Simulation summary

r2SCAN+D3(BJ) predicts that C2N4O4Te3 (C2/c) (+3% uniaxial strain along [100]) has a V/N of 18 Å^3/atom.
SOGGA11 predicts that Cu2Se (Pn-3m) has a V/N of 25 Å^3/atom. Experimentally, Cu2Se (F-43m) has a volume of 16.60 Å³/atom (diffraction).
DFT-HSE06 gives stannite-type Cu2CdSnS4 a V/N of 22 Å^3/atom.
DFT-HSE06 predicts that In2Ti2O7 (C2/m) (-2% biaxial strain in the (001) plane) has a V/N of 13 Å^3/atom.